- SrCaY2Au4Zn4 (C2/m), +2.4% biaxial strain in the (001) plane: MACE-MPA-0 (machine-learned potential) mean atomic volume 23.6 Å³/atom
- Sn2HgMgAs3P (P1, triclinic), +2.25% biaxial strain in the (001) plane: HSE mean atomic volume 27.7 Å³/atom
- titanium nitride (TiN) (R3m, rhombohedral): SCAN mean atomic volume 9.6 Å³/atom [measured: TiN (Fm-3m): volume = 9.49 Å³/atom (diffraction)]
- cadmium selenide (CdSe) (P42/mnm, tetragonal): GAM mean atomic volume 33.0 Å³/atom [measured: CdSe (P63mc): volume = 28.05 Å³/atom (diffraction)]
- LuLa3O6 (P3m1, trigonal): PET-OMat-S (machine-learned potential) mean atomic volume 15.6 Å³/atom
- K2MgZn2Se4 (C2/m): SevenNet-l3i5 (machine-learned potential) mean atomic volume 26.1 Å³/atom
- PbSiCSn (R3m, rhombohedral): TM mean atomic volume 21.6 Å³/atom
- Y4SrBaO8 (F-43m, cubic): LAK mean atomic volume 17.6 Å³/atom
- bismuth copper oxysulfide (BiCuOS) (P4/nmm, tetragonal): MACE-MPA-0 (machine-learned potential) mean atomic volume 16.5 Å³/atom
- Mo2W3C5 (P-6m2, hexagonal): HSE mean atomic volume 10.2 Å³/atom
- RbScO2 (P63/mmc), at 6 GPa: r2SCAN+D3(BJ)-ATM mean atomic volume 13.8 Å³/atom [measured: RbScO2 (P63/mmc) at ambient pressure: volume = 14.63 Å³/atom (diffraction)]
- PbCuAgSiTe4 (I-4, tetragonal): OFR2 mean atomic volume 30.7 Å³/atom
- Fe2P-type Pd2Ge, -2% biaxial strain in the (0001) plane: PET-OMat-S (machine-learned potential) mean atomic volume 15.4 Å³/atom
- Sc2TeS (R3m, rhombohedral), +2% biaxial strain in the (11-20) plane: PET-OMat-S (machine-learned potential) mean atomic volume 21.8 Å³/atom
- PtCo2Ti (P4/mmm, tetragonal), -0.75% biaxial strain in the (001) plane: GGA-PBEsol (remark: doubtful: the cells may be in different spin or electronic states, so their differences needn't come from the stated change) mean atomic volume 12.2 Å³/atom
- Cu3AgIr (Cm, monoclinic), +2.4% biaxial strain in the (001) plane: HSE12s mean atomic volume 14.0 Å³/atom